We ran PBEsol on Pb4AlRuTa2O12 (I4/mmm) and found that its largest spin moment on one atom is 0.550 μB. We ran r2SCAN+rVV10 on tetragonal InLiO2 (+1.5% biaxial strain in the (001) plane) and found that its electron effective mass is 0.31 electron masses. When orthorhombic AlInPAs (Pmm2) (at 1 GPa) is calculated with PBE (remark: doubtful), the static dielectric constant is 13. When rhombohedral Sb2SeTe2 (R3m) is calculated with PET-OMAD-S+D3(BJ) (machine-learned potential), the energy relative to the C2/m structure is -20.12 meV/atom. When orthorhombic Pt4GeSi3 (Pmc21) (+2% uniaxial strain along [010]) is calculated with r2SCAN, the volume is 16 Å³ per atom. We ran PBE on Gd3CeO4 (Amm2) and found that its magnetic moment is 3.0 μB per atom. We ran PBEsol on chalcopyrite ZnGeP2 (I-42d) and found that its theoretical smallest direct gap is 1.251 eV. Experimentally, it has a smallest direct gap of 2.37 eV (chalcopyrite, 298 K). When W3MoO12 (Pmm2) is calculated with MACE-MPA-0 (machine-learned potential), the volume is 15 Å³ per atom. We ran GW (G₀W₀@PBE) on Y2SSe2 (P-6m2) (+2% biaxial strain in the (0001) plane, other dimensions held) and found that its theoretical band gap is 2.2 eV. We ran r2SCAN+D3(BJ) on hexagonal ZnSe and found that its volume is 22 Å³ per atom. Experimentally, it has a volume of 22.39 Å³/atom (diffraction). When Zn5Se2Te3 (Cm) is calculated with WC, the theoretical smallest direct gap is 1.106 eV. We ran PBE on NaLaSn2O6 (Pmm2) and found that its electron effective mass is 0.22 electron masses.